Calculated properties

formula	symmetry	system	functional	remark	result	lab value
CsCl-type CoSi	-	+0.5% uniaxial strain along [001]	PBEsol+SOC	-	computed electronic band gap 0.0 eV	-
AgZnVSO3	P1	-	PBEsol	-	ΔHf -1.4 eV/atom	-
Au1 Ba2 P1	Fm-3m	-	r2SCAN	-	wavenumber of the lowest-lying optical phonon at the Brillouin zone centre (negative if imaginary) 63.59 cm⁻¹; ⟨ε∞⟩ 14.68; directionally averaged long-wavelength refractive index 3.832; optical birefringence (extraordinary minus ordinary) 0.000	-
In1 N4 Sc1 Y2	Cmmm	-2% uniaxial strain along [010]	mBJ	-	computed electronic band gap 1.8 eV	-
Ti2GaC	R3m	-	HSE06	-	incompressibility 154 GPa	-
Ce1 Ga6 Ir2 La1	Amm2	+1% biaxial strain in the (001) plane	HSE06	-	average volume per atom 20 Å3/atom	-
Ti2Mo	Fmmm	on the lattice of V2Mo	PBEsol	-	electronic DOS in a window of about ±0.2 eV centered on the Fermi energy 1.409 states/eV per atom; average Fermi velocity 3.175 10⁵ m/s; isotropically averaged Drude plasma energy 6.376 eV; ⟨ρλ⟩ (orientational average) 5.267 10⁻¹⁶ Ω m²	-
Ir2 Pt1 Sc4	R-3m	-	PBEsol	-	electronic DOS in a window of about ±0.2 eV centered on the Fermi energy 0.509 states/eV per atom; modulus of rigidity (Hill average) 55.06 GPa; Young's modulus (Voigt–Reuss–Hill average) 145.6 GPa; single-crystal elastic constant C11 209.4 GPa; single-crystal elastic constant C12 103.6 GPa; single-crystal elastic constant C13 102.6 GPa	-
Al5 As4 Bi2 In1	P3m1	-	PET-OMAD-S (machine-learned potential)	-	ΔHf -0.2 eV/atom	-
CaO4Br2	Ccce	-	PBEsol+D3(BJ)	doubtful: it relaxed to a cell whose proportions differ from the given one's by over 8%	wavenumber of the lowest-lying optical phonon at the Brillouin zone centre (negative if imaginary) 69.33 cm⁻¹	-
Ag3 Cu1 Ti2	P-6m2	+0.75% biaxial strain in the (11-20) plane	EAM (force field)	-	average volume per atom 17 Å3/atom	-
Ru1 Se2	C2/m	-	SCAN+rVV10	-	average volume per atom 20 Å3/atom	Ru1 Se2 (Pa-3): volume = 17.42 Å³/atom (diffraction)
Ge1 Hf1 P1 Zr1	R3m	-	HISS	-	electronic DOS in a window of about ±0.2 eV centered on the Fermi energy 0.503 states/eV per atom; average Fermi velocity 3.945 10⁵ m/s	-
Ga3 K3 S2 Se1 Te3	P1	-	LDA	-	electronic DOS in a window of about ±0.4 eV centered on the Fermi energy 0.136 states/eV per atom	-
HfRh4Zn2Si	P4/mmm	-	r2SCAN	-	computed electronic band gap 0.0 eV	-
I6 In2 K3 Tl1	Cm	-	PBEsol	-	total (electronic + ionic) dielectric constant 11	-
NaLiS	P4/nmm	-	PBEsol on HSE06 bands with spin–orbit coupling	-	electron mobility averaged over all directions at 300 K 76.19 cm²/(V s); ab-plane electron mobility μe at T = 300 K 72.87 cm²/(V s); electron mobility along the c axis at 300 K 82.84 cm²/(V s)	-
alpha-As2Te3	C2/m	-1% biaxial strain in the (001) plane	HSE06+D3	-	longest Te–X distance (X = first-shell neighbor) 3.270 Å; strain perpendicular to the (001) plane 0.674 %	-
C1 N2 Ti2 V1	Cm	-	r2SCAN	-	electronic DOS in a window of about ±0.2 eV centered on the Fermi energy 0.482 states/eV per atom; DOS spin polarization near EF 19.69 %; largest atomic spin magnetic moment 0.674 Bohr magnetons	-
B1 K3 O3	P6_3/m	-	PBEsol	without LO-TO splitting	highest-frequency Γ mode without LO–TO splitting 1215 cm⁻¹	-
BaScHg2Al2	P-3m1	-	BEEF-vdW	-	electronic DOS in a window of about ±0.2 eV centered on the Fermi energy 0.543 states/eV per atom; modulus of rigidity (Hill average) 30.61 GPa; Young's modulus (Voigt–Reuss–Hill average) 75.93 GPa; single-crystal elastic constant C11 105.3 GPa; single-crystal elastic constant C12 36.66 GPa; single-crystal elastic constant C13 22.62 GPa	-
CuAlS2	Pm	at 0.5 GPa	HSE06+D3(BJ)	-	average volume per atom 17 Å3/atom	CuAlS2 (I-42d) at ambient pressure: volume = 18.38 Å³/atom (diffraction)
CdCu2Zn2Se5	R3m	-	r2SCAN	-	mass density 5.591 g/cm3; average nearest-neighbor distance ⟨dNN⟩ 2.432 Å; unit-cell edge length a 3.979 Å; length of lattice vector c 49.72 Å; average of the 4 shortest interatomic distances from the Cu site 2.400 Å	-
Al2 Br1 Cl1 S2	Cm	-	r2SCAN+D3(BJ)	-	average volume per atom 25 Å3/atom	-